Ru2Cu2Co in Immm | HSE06 (remark: doubtful: it relaxed to a cell whose proportions differ from the given one's by over 8%) | magnetization M: 1.25 μB per atom
DyIrSi3 in I4mm | MVS (remark: doubtful: the cells may be in different spin or electronic states, so their differences needn't come from the stated change) | magnetization M: 0.94 μB per atom
PtCo4Pd in P2/m | PBEsol+SOC | magnetization M: 1.24 μB per atom
ZrPtCoZn in I-4m2 | MS-B86bl | magnetization M: 0.26 μB per atom
Cs2NiF5 in P4/mmm, -1.2% uniaxial strain along [001] | GGA-PBEsol | magnetization M: 0.00 μB per atom
Sr2Fe2OS2H2 in I4/mmm, on the lattice of Sr2Fe2OS2F2 | TM | magnetization M: 0.85 μB per atom
CaVNiAs2 in I-4m2 | PBEsol+SOC | magnetization M: 0.20 μB per atom
MnFe5 in P2/m | GGA-PBEsol | magnetization M: 1.89 μB per atom
Co2Cu5Ni in P2/m | HSE06 (remark: doubtful: the cell isn't fully relaxed) | magnetization M: 0.60 μB per atom
VSnS3Te in P3m1 | rVV10 (remark: doubtful: it relaxed to a cell whose proportions differ from the given one's by over 8%) | magnetization M: 0.19 μB per atom
FeB2O4 in C2/c | MS-B86bl (remark: not the ground state) | magnetization M: 0.57 μB per atom
Y4TiAl5 in P4/mmm | LDA | magnetization M: 0.07 μB per atom
Fe7Ga in I4/mmm | OFR2 | magnetization M: 2.11 μB per atom
rhombohedral LaFeO3 in R-3c, +2.4% biaxial strain in the (0001) plane, other dimensions held | HSE06 | magnetization M: 1.00 μB per atom; vs lab value: unstrained LaFeO3 (orthorhombic perovskite, Pnma): saturation moment per atom 0.0088 μB (single crystal, in a saturating field, weak ferromagnetic moment of canted antiferromagnet, bulk)
GdCo2Ge2 in I4/mmm | LDA (remark: not the ground state) | magnetization M: 1.41 μB per atom
Heusler Co2MnGa in Fm-3m, +2% biaxial strain in the (111) plane | r²SCAN | magnetization M: 1.15 μB per atom; vs lab value: unstrained Co2MnGa (Fm-3m): saturation moment per atom 1.02 μB
CrIr3 in Pm-3m | GGA-PBEsol | magnetization M: 0.27 μB per atom
Ba3FeBi2O9 in P-3m1, at 1.5 GPa | AM05+U | magnetization M: 0.30 μB per atom
L12 PtFe3 in Pm-3m | TPSS | magnetization M: 2.15 μB per atom; vs lab value: saturation moment per atom 2.15 μB
Fe2Rh in Fd-3m | HISS | magnetization M: 2.40 μB per atom
Nb5Fe in P4/mmm, +1.6% biaxial strain in the (001) plane | HSE06 | magnetization M: 0.08 μB per atom
L10 NiFe in P4/mmm, +1.2% shear strain between [001] and [100] | HISS (remark: doubtful: it relaxed to a cell whose proportions differ from the given one's by over 8%) | magnetization M: 2.05 μB per atom; vs lab value: unstrained Fe0.5Ni0.5 (alloy, Fm-3m): saturation moment per atom 1.69 μB (experimental value quoted from Swartzendruber et al.)
MnPtF6 in R-3, +2% uniaxial strain along [11-20] | GGA-PBEsol | magnetization M: 0.00 μB per atom
MnCuPtAu in Pmmm | HSEsol | magnetization M: 0.00 μB per atom
NiCrF6 in R-3 | r²SCAN (remark: not the ground state) | magnetization M: 0.50 μB per atom
Mn2Fe3 in Fmmm, at 12 GPa | GGA-PBEsol | magnetization M: 1.50 μB per atom
Ta2W2Co in I4/mmm | LDA (VWN) (remark: not the ground state) | magnetization M: 0.00 μB per atom
Cu3In2FeS6 in C2 | GGA-PBEsol (remark: not the ground state) | magnetization M: 0.35 μB per atom
CoPdNi2In in P3m1 | PBEsol+SOC | magnetization M: 0.54 μB per atom
CoNi2Ga in P4/mmm, -2% uniaxial strain along [001] | GGA-PBEsol | magnetization M: 0.48 μB per atom
epsilon-Fe3N | LDA | magnetization M: 1.49 μB per atom; vs lab value: saturation moment per atom 1.51 μB (average per Fe atom)
NbMn4Pb in F-43m | HSE06 | magnetization M: 2.30 μB per atom